Calculated properties

## Pt4SSe6Te (space group P3m1), Bi substituting for Se (site 3 of 6), 1 in 24
PBE+D3(BJ) results
lattice constant a: 3.797 Å
lattice constant c: 19.43 Å
mean distance from the doped site to its 3 nearest neighbours: 2.733 Å
change in volume per atom: 1.327 %

## IrSn<sub>2</sub> (space group Fm-3m), antimony atom occupying a tin lattice site (Sb<sub>Sn</sub>), Sb doping level: 25%
PBEsol results
lattice constant a: 6.348 Å
mean distance from the doped site to its 4 nearest neighbours: 2.738 Å
change in volume per atom: 0.493 %

## loellingite FeAs<sub>2</sub>
PBEsol results
lattice constant a: 5.243 Å
lattice constant b: 5.906 Å
lattice constant c: 2.841 Å
expt.: a = 5.301, b = 5.986, c = 2.882 Å (diffraction, on the paper's own axes)

## InAl2As3 (space group P3m1)
r²SCAN results
lattice constant a: 4.112 Å
lattice constant c: 10.10 Å
density: 4.421 g/cm³
mean distance to the nearest neighbour: 2.481 Å
shortest distance between two atoms: 2.441 Å

## AlBNAs (space group P1)
PBEsol results
lattice constant a: 2.589 Å
lattice constant b: 5.089 Å
lattice constant c: 5.649 Å

## Ga<sub>4</sub>TeSe<sub>2</sub>S (space group P3m1)
PBE+D3(BJ) results
lattice constant a: 3.818 Å
lattice constant c: 16.09 Å

## Cu, substitutional lithium impurity (Li<sub>Cu</sub>), 1 of 27 replaced
PBEsol results
lattice constant a: 3.567 Å
mean distance from the doped site to its 12 nearest neighbours: 2.524 Å
change in volume per atom: 0.013 %

## La<sub>4</sub>Ti<sub>5</sub>Te<sub>3</sub>O<sub>24</sub> (space group P1)
PBE results
lattice constant a: 7.422 Å
lattice constant b: 7.433 Å
lattice constant c: 10.49 Å